Simulation summary

compound, space group, system, experiment, functional, result
LaHg2Zn, Fm-3m, -, -, r²SCAN, density of states within about 0.4 eV of the Fermi level 0.399 states/eV per atom
CaIn2Bi, "P4/mmm, no. 123", "neutral Ca interstitial, calculated in a cell of 32 atoms", -, HSE, density of states within about 0.4 eV of the Fermi level 0.359 states/eV per atom
Al2O3, "C2/c, no. 15", "(010) facet, 11.5 Å thick film", Al2O3 (phase not stated): mean surface energy = 0.905 J/m² (face), r²SCAN+D3(BJ)-ATM, surface energy 1.94 J/m²
Zr4Bi3, "I-43d, no. 220", "Sb atom occupying a Bi lattice site, 1 out of 12", -, HSE, density of states within about 0.4 eV of the Fermi level 0.594 states/eV per atom
SrNb2O6, "Pbam, no. 55", -, SrNb2O6 (P21/c): volume = 13.18 Å³/atom (diffraction), GGA-PBEsol, volume 13.2 Å³ per atom
MoSi3C4, "P1, no. 1", -, -, GFN1-xTB (tight binding), density of states within about 0.4 eV of the Fermi level 0.371 states/eV per atom
Li2Ga2S2TeSe, "P1, no. 1", -, -, HSE, theoretical band gap 3.26 eV
La4Ag3Sn, "I4/mmm, no. 139", "(100) facet, 8.1 Å thick film", -, DFT-LDA, theoretical band gap 0.00 eV
In2GaTe3, "C2/m, no. 12", "(100) facet, 12.8 Å thick film", -, GGA-PBEsol, work function 4.43 eV
CaRhSn2, -, "film with its surfaces parallel to the (001) planes, roughly 15 Å in thickness, outermost Sn sites occupied by Pb", -, GGA-PBEsol, work function 3.81 eV
Rb2TiF5, "Immm, no. 71", "(010) facet, 12.6 Å thick film", -, r²SCAN+D3(BJ), net moment 0.12 μB per atom
KLi2F3, "I4/mmm, no. 139", "(100) facet, 3.8 Å thick film", -, N12-SX, electron affinity 1.03 eV
Sc6Zn5Sn, -, "film with its surfaces parallel to the (010) planes, approx. thickness: 7 Å, orientation: {110} (parent cubic basis), substitution: Zr for outermost Sc", -, HSE, density of states within about 0.2 eV of the Fermi level 0.739 states/eV per atom
beta-CuI, "P-3m1, no. 164", "Te atom occupying an I lattice site, 1 out of 18", undoped CuI (F-43m): band gap = 3.0 eV, rVV10, theoretical widest gap near the Fermi level 1.162 eV; theoretical gap between filled and empty levels 0.000 eV
Y4Se3O2, C2/m, "S substituting for Se (6-fold site), 1 in 9", -, HSE, density of states within about 0.4 eV of the Fermi level 0.262 states/eV per atom
Ta3WMo4, "P4/mmm, no. 123", "neutral Ta vacancy (site 1 of 2), calculated in a cell of 32 atoms", -, r²SCAN, mean outward shift of the defect site's first shell of neighbours -0.034 Å; largest shift of a host atom 0.036 Å